DFT results

- diamond cubic Sn, As_Sn defect, sublattice concentration 1/32: DFT-PBEsol (remark: doubtful) ΔE_sub 0.33 eV
- WMoS2Se2 (Pm), sheet, 1 layer: DFT (LDA) (remark: doubtful: it includes the strain energy of another functional's geometry) enthalpy of formation -0.80 eV/atom
- orthorhombic MgSiN2 (Pna2_1), (010) surface, film thickness 13.0 Å: DFT-PBE avg. NN distance rNN 1.809 angstrom, vertical distance between the film's topmost and bottommost nuclei 11.76 angstrom, shortest nearest-neighbor distance 1.647 angstrom
- orthorhombic MgGeN2 (Pna21), C substituting for N (site 1 of 2), 1 in 16: DFT-PBE calculated largest spacing between adjacent energy levels near the Fermi level 1.838 eV, calculated HOMO-LUMO gap 0.585 eV; vs measured: MgGeN2 (Pna21): band gap = 4.28 eV (film, optical transmittance)
- ordered W0.5Mo0.5S2 (R3m), neutral S_W defect, cell size N_atoms = 24: PBE+D3(BJ) mean outward relaxation of the nearest neighbours around the defect 0.036 angstrom, max. displacement of host atoms 0.147 angstrom
- SnTiO4 (P312): DFT (r2SCAN) enthalpy of formation -2.31 eV/atom
- ordered PdTe0.5Se1.5 (P2_1), two-dimensional structure, 2-layer slab: HSEsol (remark: doubtful) conduction band minimum below the vacuum level 4.19 eV
- 2H-WSSe, two-dimensional structure, layer number N = 1: hybrid DFT (HSE06) calculated minimum direct band gap 2.185 eV; vs measured: WSSe (alloy, P63/mmc): optical gap = 1.77 eV (1 layer, micro-photoluminescence peak)